Calculated properties

crystal	symmetry	system	theory	remark	result	observed
VPd2	Immm	-2.4% uniaxial strain along [001]	r2SCAN	-	volume 14.0 Å³ per atom	unstrained VPd2 (Immm): volume 14.18 Å³/atom (diffraction)
cubic boron arsenide	F$\bar{4}$3m, No. 216	uniaxially strained by +1.6% along [110]	mBEEF	-	volume 13.8 Å³ per atom	unstrained BAs (F-43m): volume 13.63 Å³/atom (diffraction)
trigonal RbLaSnBr$_{6}$	P312, No. 149	-	MACE-MPA-0 (machine-learned potential)	without LO-TO splitting	highest zone-center phonon 165 cm⁻¹	-
monoclinic NaGaSe$_{2}$O$_{8}$	C2/m, No. 12	-	PBEsol	-	transverse speed of sound in a polycrystal 2.629 km/s; elastic Debye temperature 365.4 K	-
AcInS2	P21/m	-	MACE-MPA-0+D3(BJ) (machine-learned potential)	doubtful: it relaxed to a cell whose proportions differ from the given one's by over 8%; without LO-TO splitting	highest zone-center phonon 235 cm⁻¹	-
L12 TiCo$_{3}$	Pm$\bar{3}$m, No. 221	(111)-plane biaxial strain: -2.4%	r2SCAN	doubtful	lattice constant a 3.546 Å; density 8.378 g/cm³; mean distance to the nearest neighbour 2.475 Å; shortest distance from Ti to its first shell of neighbours 2.475 Å; longest distance from Ti to its first shell of neighbours 2.539 Å; strain normal to the (111) plane 1.363 %	unstrained TiCo3 (cubic, Pm-3m): a = 3.614 Å
tetragonal Cs$_{2}$SrCdBi$_{2}$	P$\bar{4}$m2, No. 115	-	TASK	-	hole mass (harmonic mean over directions) 0.669 m_e	-
A15 Mo$_{3}$Ga	Pm$\bar{3}$n, No. 223	-	PET-OMAD-S (machine-learned potential)	-	longitudinal speed of sound in a polycrystal 6.267 km/s; transverse speed of sound in a polycrystal 3.492 km/s; elastic Debye temperature 471.5 K	-
orthorhombic Ag$_{2}$HgSiS$_{2}$Se$_{2}$	Fmm2, No. 42	-	HISS+SOC	-	electron effective mass 0.18 electron masses	-
trigonal Al$_{2}$NP	P3m1, No. 156	P = 4.5 GPa	MACE-MPA-0 (machine-learned potential)	-	volume 14.7 Å³ per atom	-
rhombohedral SrAu$_{2}$Ga	R$\bar{3}$m, No. 166	-	HISS	without LO-TO splitting	highest zone-center phonon 166 cm⁻¹	-
cubic Ti$_{3}$NbN	Pm$\bar{3}$m, No. 221	-	PBEsol	-	calculated band gap 0.00 eV	-
triclinic VS$_{2}$IBr	P$\bar{1}$, No. 2	-	HSE06+D3	-	lowest optical phonon at the zone centre (negative if imaginary) 64.05 cm⁻¹	-
tetragonal TiRuPtAl	P4mm, No. 99	-	r2SCAN	without LO-TO splitting	highest zone-center phonon 395 cm⁻¹	-
orthorhombic CsAuCdSe$_{2}$	Cmme, No. 67	(001)-plane biaxial strain: -1.5%	r2SCAN	-	energy relative to the unstrained cell 1.138 meV/atom; mean in-plane stress, positive in tension -0.395 GPa	-
tetragonal Ti$_{4}$CuGa	I422, No. 97	-	PET-OMat-S (machine-learned potential)	-	bulk modulus 107 GPa	-
Zr4CdGa	I422	-	r2SCAN	-	lattice constant a 6.968 Å; lattice constant c 5.292 Å; density 7.070 g/cm³; mean distance to the nearest neighbour 2.848 Å; mean distance from Cd to its 2 nearest neighbours 2.646 Å	-
tetragonal BeCdGeO$_{4}$	I$\bar{4}$, No. 82	-	r2SCAN	-	volume 12.0 Å³ per atom	-
orthorhombic InAl$_{2}$B$_{2}$N$_{5}$	Imm2, No. 44	uniaxially strained by +1.5% along [001]	PBEsol	-	lowest optical phonon at the zone centre (negative if imaginary) 131.5 cm⁻¹	-
cubic ordered CdTe$_{0.25}$S$_{0.75}$	P$\bar{4}$3m, No. 215	-	r2SCAN	-	volume 27.6 Å³ per atom	-
hexagonal Ca$_{2}$AuCuP$_{2}$	P$\bar{6}$m2, No. 187	(10$\bar{1}$0)-plane biaxial strain: +1%	r2SCAN	-	volume 20.0 Å³ per atom	-
BaCaF2	R-3m	-	r2SCAN	without LO-TO splitting	highest zone-center phonon 312 cm⁻¹	-
Ag2CdSiTe4	I-42m	-	vdW-DF3-opt2	-	calculated band gap 0.16 eV	-
monoclinic FeCo$_{3}$Cu$_{2}$	P2/m, No. 10	-	mTASK	-	magnetic moment 1.46 μB per atom	-
tetragonal HfAlC$_{2}$	P4/mmm, No. 123	uniaxial strain ∥ [001]: +2.4%, transverse dimensions constant	PBEsol	without LO-TO splitting	highest zone-center phonon 600 cm⁻¹	-
CuAu-ordered CuAlSe2	P-4m2	-	rev-vdW-DF2	-	volume 21.5 Å³ per atom	CuAlSe2 (I-42d): volume 21.54 Å³/atom (diffraction)
cubic SrMgTi$_{2}$O$_{6}$	Fm$\bar{3}$m, No. 225	-	MACE-MPA-0+D3(BJ) (machine-learned potential)	-	elastic Debye temperature 696.8 K	-
rhombohedral BiCrF$_{6}$	R$\bar{3}$, No. 148	-	r2SCAN50	-	volume 15.7 Å³ per atom	-
tetragonal RhPt$_{2}$Zn	I$\bar{4}$m2, No. 119	-	TM	-	volume 14.3 Å³ per atom	-
tetragonal KBiTi$_{2}$O$_{6}$	P4mm, No. 99	-	TPSS	-	calculated band gap 2.48 eV	K0.5Bi0.5TiO3 (alloy, P4mm): optical gap 3.01 eV (ceramic, direct-gap Tauc plot, UV-visible Tauc plot)
cubic NiPd$_{2}$Zn	Fm$\bar{3}$m, No. 225	-	PET-OMat-S (machine-learned potential)	-	formation energy -0.27 eV per atom	-
orthorhombic AgPS	Pnma, No. 62	-	r2SCAN	-	lattice constant a 11.99 Å; lattice constant b 3.542 Å; lattice constant c 5.876 Å; density 4.548 g/cm³; mean distance to the nearest neighbour 2.185 Å; shortest distance from P to its first shell of neighbours 2.073 Å	-